When Hg on the Al site in La₂ScAlO₆ (space group P2₁/c) (1/4 substitution) is calculated with B3LYP, the theoretical widest gap near the Fermi level is 3.620 eV, the theoretical gap between filled and empty levels is 1.383 eV, the net spin moment of the cell is 1 μB and the largest spin moment on one atom is 0.288 μB.
We ran r2SCAN+D3(BJ)-ATM on Y substituting for Ba in Ba2V2O7 (space group C2/m) (16.7% Y) and found that its theoretical widest gap near the Fermi level is 3.514 eV and its theoretical gap between filled and empty levels is 0.000 eV. In the lab, undoped Ba2V2O7 (P-1) shows a band gap of 3.09 eV (powder, UV-visible absorption edge).
When B₃P₂As (space group P3m1) is calculated with evGW0@r2SCAN, the theoretical widest gap near the Fermi level is 1.720 eV and the theoretical gap between filled and empty levels is 1.720 eV.
We ran PBE0 on Zr on the Lu site in LuCuPbSe₃ (space group Cmcm) (1/6 substitution) (remark: doubtful) and found that its theoretical widest gap near the Fermi level is 1.060 eV, its theoretical gap between filled and empty levels is 1.060 eV, its net spin moment of the cell is 1 μB and its largest spin moment on one atom is 0.423 μB.
When Ta₂Ir₂AlSb (space group Fdd2) is calculated with optB88-vdW, the theoretical widest gap near the Fermi level is 0.544 eV and the theoretical gap between filled and empty levels is 0.544 eV.
We ran DFT-PBEsol on S substituting for O in VOF2 (space group Pnn2) (1 in 8) (remark: doubtful: this method may have relaxed the cell to another structure than the given one) and found that its theoretical widest gap near the Fermi level is 0.234 eV and its theoretical gap between filled and empty levels is 0.000 eV.
When a neutral Cd vacancy (site 1 of 2) in Cd4Hg2SSe5 (space group R3) (24-atom cell) is calculated with hybrid DFT (HSE06), the theoretical widest gap near the Fermi level is 0.953 eV and the theoretical gap between filled and empty levels is 0.000 eV.
We ran DFT (r2SCAN) on C on the As site in Ga₃Al₃As₂Sb₄ (space group Pmm2) (1/8 substitution) and found that its theoretical widest gap near the Fermi level is 0.340 eV and its theoretical gap between filled and empty levels is 0.000 eV.
We ran DFT-PBEsol on enargite Cu₃AsS₄ and found that its theoretical widest gap near the Fermi level is 0.971 eV and its theoretical gap between filled and empty levels is 0.017 eV. In the lab, it shows a band gap of 1.24 eV.
We ran hybrid DFT (HSE06) on Sn on the Bi site in Cs₂InBiI₆ (space group R-3) (1/4 substitution) and found that its theoretical widest gap near the Fermi level is 0.726 eV and its theoretical gap between filled and empty levels is 0.000 eV.
We ran hybrid DFT (HSE06) on Hf on the Y site in YRhH₆ (space group R-3m) (1/8 substitution) and found that its theoretical widest gap near the Fermi level is 1.478 eV and its theoretical gap between filled and empty levels is 0.000 eV.
We ran DFT (r2SCAN) on I on the Se site (site 1 of 3) in ordered Cd₀.₈₇₅Zn₀.₁₂₅S₀.₆₂₅Se₀.₃₇₅ (space group P3m1) (1/9 substitution) (remark: doubtful) and found that its theoretical widest gap near the Fermi level is 0.959 eV.
When Si substituting for Te (3-fold site) in rhombohedral Sb2Te3 (space group R-3m) (8.33% Si) is calculated with M08-SO (remark: doubtful), the theoretical widest gap near the Fermi level is 0.417 eV and the theoretical gap between filled and empty levels is 0.000 eV. Experimentally, undoped Sb2Te3 (tetradymite, R-3m) has a band gap of 0.3 eV (298 K).
When KBC₄N₄ (space group I4₁/a) is calculated with r2SCAN50, the theoretical widest gap near the Fermi level is 11.06 eV and the theoretical gap between filled and empty levels is 11.06 eV.
We ran hybrid DFT (HSE06) on Mg2ScTaO6 (space group R3) and found that its theoretical widest gap near the Fermi level is 6.068 eV and its theoretical gap between filled and empty levels is 6.068 eV.
When neutral H at an interstitial site in CsNaPbF₆ (space group P312) (supercell size: 27 atoms) is calculated with TM (remark: doubtful), the theoretical widest gap near the Fermi level is 2.356 eV.
When a neutral vacancy on the S sublattice (next to 1 Cd and 3 Mg) in Mg₃Cd₄S₄Se₃ (space group P1) (supercell size: 28 atoms) is calculated with TASK, the theoretical widest gap near the Fermi level is 2.908 eV and the theoretical gap between filled and empty levels is 2.908 eV.
We ran hybrid DFT (HSE06) on ordered In₀.₆Ga₀.₄As (space group C2) and found that its theoretical widest gap near the Fermi level is 0.686 eV and its theoretical gap between filled and empty levels is 0.686 eV.
We ran PBEsol0 on Ta on the Y site (site 4 of 4) in Ba₃Y₄O₉ (space group R3) (25% Ta doping) and found that its theoretical widest gap near the Fermi level is 4.132 eV. As measured, undoped Ba3Y4O9 (R3) has a band gap of 5.59 eV (powder, diffuse reflectance).
We ran HISS on neutral Te on the Se site in a sheet of Te₂As₂Se (supercell size: 60 atoms) and found that its theoretical widest gap near the Fermi level is 1.400 eV and its theoretical gap between filled and empty levels is 1.400 eV.
We ran hybrid DFT (HSE06) on Se on the As site in chalcopyrite BeGeAs₂ (1/20 substitution) and found that its theoretical widest gap near the Fermi level is 1.244 eV and its theoretical gap between filled and empty levels is 0.000 eV.
When BaHBr₂ (space group P2/m) is calculated with TASK, the theoretical widest gap near the Fermi level is 6.928 eV and the theoretical gap between filled and empty levels is 6.928 eV.
We ran PBEsol0 on BaTiO₃ (space group C222₁) and found that its theoretical widest gap near the Fermi level is 4.297 eV and its theoretical gap between filled and empty levels is 4.297 eV. As measured, BaTiO3 (tetragonal, P4mm) has a band gap of 3.2 eV.
We ran hybrid DFT (HSE06) on N on the O site (site 3 of 7) in La₂Zr₂GeO₉ (space group C2/m) (1/18 substitution) and found that its theoretical widest gap near the Fermi level is 2.561 eV, its theoretical gap between filled and empty levels is 2.561 eV, its net spin moment of the cell is 1 μB and its largest spin moment on one atom is 0.633 μB.
We ran rVV10 on a neutral Mo-on-W antisite (next to 6 Se) in W3MoSe6Te2 (space group Imm2) (24-atom cell) and found that its theoretical widest gap near the Fermi level is 0.737 eV and its theoretical gap between filled and empty levels is 0.737 eV.
When P on the O site in Hf₂N₂O (space group I4/mmm) (1/5 substitution) is calculated with hybrid DFT (HSE06), the theoretical widest gap near the Fermi level is 1.138 eV, the theoretical gap between filled and empty levels is 0.882 eV, the net spin moment of the cell is 1 μB and the largest spin moment on one atom is 0.341 μB.
We ran B1WC on neutral Zn on the Sn site in CdSnZn₂O₄ (space group Pm) (supercell size: 32 atoms) (remark: doubtful: a label or description may not fit the structure that was computed) and found that its theoretical widest gap near the Fermi level is 2.389 eV and its theoretical gap between filled and empty levels is 2.389 eV.
We ran DFT-PBEsol on KB₃H₈ (space group Cmcm) and found that its theoretical widest gap near the Fermi level is 5.427 eV and its theoretical gap between filled and empty levels is 5.427 eV.
When Te on the Mg site in B1 MgSe (1/27 substitution) is calculated with DFT-PBEsol (remark: doubtful), the theoretical widest gap near the Fermi level is 0.921 eV. In the lab, undoped MgSe (zincblende, F-43m) shows a band gap of 4.0 eV.
When WCl₃Br (space group Immm) is calculated with B3PW91 (remark: doubtful), the theoretical widest gap near the Fermi level is 1.480 eV.
When neutral Ag on the Ti site in MgAg₂TiSe₄ (space group I-4) (supercell size: 32 atoms) is calculated with DFT (r2SCAN), the theoretical widest gap near the Fermi level is 0.935 eV and the theoretical gap between filled and empty levels is 0.000 eV.
When Te on the I site (next to 5 Na and 1 Tl) in Na₃TlI₄ (space group Cmmm) (6.25% Te doping) is calculated with hybrid DFT (HSE06), the theoretical widest gap near the Fermi level is 2.492 eV, the theoretical gap between filled and empty levels is 1.103 eV, the net spin moment of the cell is 1 μB and the largest spin moment on one atom is 0.403 μB.